Computed values

When hexagonal Fe4ZnGaN2 (space group P-6m2, no. 187) is calculated with PET-OMat-S (machine-learned potential) (remark: doubtful: it relaxed to a cell whose proportions differ from the given one's by over 8%), the shear modulus (VRH average) is 59.37 GPa, the E_Hill is 153.7 GPa, the elastic stiffness coefficient c11 is 188.6 GPa, the elastic stiffness coefficient c12 is 94.01 GPa, the elastic stiffness coefficient c13 is 83.19 GPa and the elastic stiffness coefficient c33 is 223.7 GPa. When orthorhombic Cu2ZnZrSe4 (space group Aem2, no. 39) is calculated with r²SCAN, the average volume per atom is 23.2 A^3/atom. We ran GGA-PBEsol on orthorhombic CdAlNO (space group Pmc21, no. 26) and found that its ΔEf is -1.35 eV per atom. When trigonal AuCu2InSn4 (space group P-3m1, no. 164) is calculated with AM05 (remark: doubtful: it includes the strain energy of another functional's geometry), the ΔEf is -0.05 eV per atom. We ran PET-OMat-S (machine-learned potential) on monoclinic ZrPdSi3 (space group P2/m, no. 10) and found that its lowest optical phonon frequency at Γ (imaginary shown as negative) is 79.58 1/cm. When V6MnCo (space group Cmmm) (+1.5% biaxial strain in the (010) plane) is calculated with HSE, the DOS near EF (about ±0.4 eV) is 0.664 states/eV per atom, the energy difference ΔE with respect to the unstrained lattice is 8.181 meV/atom and the half-trace of the in-plane stress tensor (compression negative) is 6.966 GPa. When tetragonal GdAgOS (space group P4/nmm, no. 129) is calculated with HSE, the ΔEf is -2.04 eV per atom. We ran HSE on CuAgAsO3 (space group Pc) and found that its calculated electronic band gap is 2.55 eV. When tetragonal HgCd6Te7 (space group I-4m2, no. 119) is calculated with r²SCAN, the volumetric mass density is 5.931 g/cm3, the mean NN distance is 2.842 Å, the lattice parameter a is 4.644 Å, the c-axis length is 45.91 Å and the Cd-site bond length averaged over the 4 nearest neighbours is 2.842 Å. When Ti4IrNi3 (space group R-3m) is calculated with GGA-PBEsol, the elastic stiffness coefficient c33 is 266.8 GPa, the elastic stiffness coefficient c44 is 20.83 GPa, the Poisson's ratio νH in the Hill approximation is 0.411, the longitudinal acoustic velocity (polycrystalline average) is 5.264 km/s, the shear sound speed (polycrystalline) is 2.049 km/s and the Debye temperature (elastic) is 290.5 K. We ran SCAN on Ge3Si3C2 (space group Pmm2) (remark: doubtful: the gap is so narrow that the bands may be crossed or inverted) and found that its calculated electronic band gap is 0.09 eV. When tetragonal FeRh2Al (space group P4/mmm, no. 123) (uud spin arrangement) is calculated with LDA, the calculated electronic band gap is 0.00 eV. When monoclinic Ga2Al2N3P (space group Cm, no. 8) (uniaxial strain ∥ [001]: +2%) is calculated with r²SCAN, the average volume per atom is 13.1 A^3/atom. We ran r²SCAN on orthorhombic InGaAl2N3P (space group Ima2, no. 46) and found that its ΔEf is -0.66 eV per atom. We ran SevenNet-0 (machine-learned potential) on Nb2Co3Ge (space group P63/mmc) and found that its ΔEf is -0.33 eV per atom. When tetragonal SrEuAg4Sn4 (space group P4mm, no. 99) is calculated with r²SCAN (remark: doubtful), the DOS near EF (about ±0.2 eV) is 0.734 states/eV per atom. We ran GGA-PBEsol on orthorhombic MgSn2As2 (space group Cmc21, no. 36) (uniaxial strain ∥ [100]: +2%) and found that its maximum distance from As to its first-shell neighbors is 3.100 Å and its mean ε_trans is -0.885 %. When hexagonal LiICl2 (space group P63/mmc, no. 194) (pressure: 1 GPa) is calculated with rSCAN, the directionally averaged hole effective mass (harmonic mean) is 0.837 mₑ. When orthorhombic Ge3Sn2SeTe4 (space group Imm2, no. 44) is calculated with HSE, the lattice parameter a is 4.214 Å, the unit cell dimension b is 6.104 Å, the c-axis length is 22.31 Å, the volumetric mass density is 6.047 g/cm3, the mean NN distance is 2.831 Å and the minimum first-shell distance around Te is 2.784 Å. When tetragonal InSbTe2 (space group P4/mmm, no. 123) is calculated with HSE, the ΔEf is -0.18 eV per atom. When yavapaiite-type SrGeP2O8 (space group C2/m, no. 12) is calculated with SOGGA11, the electron effective mass m* is 0.88 mₑ. When cubic elemental ruthenium (Ru) (space group Pm-3n, no. 223) is calculated with r2SCAN-L, the average volume per atom is 14.2 A^3/atom. Experimentally, Ru (P63/mmc) has a volume of 13.57 Å³/atom (diffraction). We ran GGA-PBEsol on orthorhombic HfZr2Ru4Ge2Si2 (space group Immm, no. 71) and found that its B0 is 202 GPa. When tetragonal TaNTe (space group P4/nmm, no. 129) is calculated with rVV10, the volumetric mass density is 9.091 g/cm3, the mean NN distance is 2.447 Å, the lattice parameter a is 3.605 Å, the c-axis length is 9.068 Å and the Ta-site bond length averaged over the 4 nearest neighbours is 2.110 Å. When triclinic C26H10N4 (space group P-1, no. 2) (pressure: 4 GPa) is calculated with HSE06+D3(BJ) (remark: doubtful: differences from other cells or methods may come from unequal k-meshes, smearings or other settings), the calculated electronic band gap is 0.88 eV. We ran MACE-MPA-0 (machine-learned potential) on Al4BN4Sb (space group R3m) (remark: without LO-TO splitting) and found that its highest phonon wavenumber at q = 0 (without LO–TO splitting) is 791 1/cm. We ran r²SCAN on hexagonal ScNi5 (space group P6/mmm, no. 191) (remark: doubtful: it includes the strain energy of another functional's geometry) and found that its ΔEf is -0.27 eV per atom. When tetragonal Ni2AuSn (space group P4/mmm, no. 123) is calculated with MACE-MPA-0 (machine-learned potential), the ΔEf is -0.09 eV per atom. When orthorhombic scandium trichloride (ScCl3) (space group Pmmn, no. 59) (fixed YCl3 cell) is calculated with HSE06+D3, the calculated direct band gap is 4.480 eV and the median optical transition energy E_med is 9.527 eV. We ran PET-OMat-S (machine-learned potential) on monoclinic WTeO6 (space group P2/m, no. 10) (remark: without LO-TO splitting) and found that its highest phonon wavenumber at q = 0 (without LO–TO splitting) is 993 1/cm. When NiCu (space group P3m1) (at 4 GPa) is calculated with LDA, the average volume per atom is 10.3 A^3/atom. When SnS3 (space group P4/nmm) is calculated with PET-OMat-S (machine-learned potential) (remark: doubtful: it relaxed to a cell whose proportions differ from the given one's by over 8%), the average volume per atom is 24.7 A^3/atom.